RbLiBr2 in Immm was studied in HSE06, where its mean atomic volume equals 32.1 A^3/atom. In experiments on RbLiBr2 (Cmcm), the volume is 31.56 Å³/atom (diffraction).

Within PET-OMat-S (machine-learned potential), BaIrP in Cmce is found to have a mean atomic volume of 25.3 A^3/atom.

Within r²SCAN, KO in Cmce is found to have a mean atomic volume of 18.8 A^3/atom. When KO (Cmce) is measured, the volume is 19.10 Å³/atom (diffraction).

ordered Ta0.25Nb0.75NiSi in Pm was studied in SevenNet-l3i5 (machine-learned potential), where its mean atomic volume equals 13.6 A^3/atom.

TiPt3Cu2 in P2/m was studied in r2SCAN+SOC, where its mean atomic volume equals 13.9 A^3/atom.

scheelite-type LiBiF4 was studied in r²SCAN, where its mean atomic volume equals 13.0 A^3/atom. In the lab, it shows a volume of 13.25 Å³/atom (diffraction).

MgLa2Y in C2/m was studied in PBEsol (remark: doubtful: it relaxed to a cell whose proportions differ from the given one's by over 8%), where its mean atomic volume equals 30.8 A^3/atom.

HfPd2Ag in P4/mmm was studied in r²SCAN, where its mean atomic volume equals 16.9 A^3/atom.

YUBi2 in P4/mmm was studied in r²SCAN, where its mean atomic volume equals 33.0 A^3/atom.

Within optPBE-vdW, NdTe2 in P4/nmm is found to have a mean atomic volume of 31.7 A^3/atom. Experiment gives it a volume of 29.30 Å³/atom (diffraction).

Within PET-MAD-S 1.6 (machine-learned potential), ordered BaAl0.5Ga1.5Se4 in Pm is found to have a mean atomic volume of 29.3 A^3/atom.

BaScZn2 in P4/mmm was studied in r²SCAN, where its mean atomic volume equals 24.6 A^3/atom.

Within PET-OMat-S (machine-learned potential), MnNi4Ge in C2/m is found to have a mean atomic volume of 11.5 A^3/atom.

Within PBEsol, Au2In in Cmc21 is found to have a mean atomic volume of 19.1 A^3/atom.

Within PBEsol, Li2Cu2In8AsP3S8 in Pm is found to have a mean atomic volume of 23.0 A^3/atom.

CaNi3PdGa6 in Amm2 was studied in HSE06, where its mean atomic volume equals 15.3 A^3/atom.